cubic Sc$_3$GaO$_6$ [Ia-3]
functional: HSE
energy of formation: -3.25 eV/atom

orthorhombic AuGeTe [Pca2$_1$]
functional: r2SCAN+rVV10
energy of formation: -0.03 eV/atom

monoclinic SrAlRuO$_5$ [C2/c]
functional: r²SCAN
energy of formation: -2.37 eV/atom

double perovskite Ba$_2$CaTeO$_6$
functional: r²SCAN
energy of formation: -2.65 eV/atom

monoclinic CaC$_2$O$_2$N$_2$ [Cc]
functional: r2SCAN+rVV10
energy of formation: -1.40 eV/atom

ZrAuIn [P-62m]
functional: r²SCAN
energy of formation: -0.50 eV/atom

ilmenite NaBiO$_3$
functional: r²SCAN
energy of formation: -1.28 eV/atom

tetragonal BaMg$_9$Cd$_2$ [I4$_1$/amd]
functional: r²SCAN
energy of formation: -0.14 eV/atom

orthorhombic Mg$_2$ZnO$_3$ [Immm]
functional: r²SCAN
energy of formation: -2.52 eV/atom

chrysoberyl (BeAl$_2$O$_4$)
functional: r2SCAN+rVV10
energy of formation: -3.29 eV/atom
observed: formation enthalpy -2301 kJ/mol (298 K, Kubaschewski's thermochemical tables)

cubic ZrPtSn [F-43m]
functional: r2SCAN+rVV10
energy of formation: -1.15 eV/atom

tetragonal Be2PbGeSb4 [No. 82]
functional: r²SCAN
energy of formation: 0.04 eV/atom

tetragonal VCu [P4/nmm]
functional: r²SCAN
energy of formation: 0.07 eV/atom

Si7C [P-43m]
functional: HSE
energy of formation: 0.20 eV/atom

cubic MgHfPt$_2$ [Fm-3m]
functional: r²SCAN
energy of formation: -1.06 eV/atom

monoclinic Dy$_2$Cr$_2$C$_3$ [C2/m]
functional: r²SCAN
energy of formation: -0.37 eV/atom

Ag2W2O7 [P-1]
functional: HSE
energy of formation: -1.59 eV/atom

RbCu2TaSe4 [Ama2]
functional: r2SCAN+rVV10
energy of formation: -0.85 eV/atom

monoclinic Ho$_5$S$_7$ [C2/m]
functional: GGA-PBEsol
energy of formation: -2.14 eV/atom

ferroelectric LiTaO3 [R3c]
functional: PBE0
energy of formation: -2.82 eV/atom
observed: formation enthalpy -1416 kJ/mol (rhombohedral, powder, 298 K, oxide melt solution calorimetry with thermochemical cycle)

rhombohedral Zr$_3$Co$_8$Cu [R3m]
functional: r²SCAN
energy of formation: -0.17 eV/atom

tetragonal SrAg$_2$SiS$_4$ [I-42m]
functional: r²SCAN
energy of formation: -1.02 eV/atom

CaCu2O2 [I41/amd]
functional: PBE0
energy of formation: -1.47 eV/atom

CaTi2SnO6 [Pmn21]
functional: r²SCAN
energy of formation: -2.91 eV/atom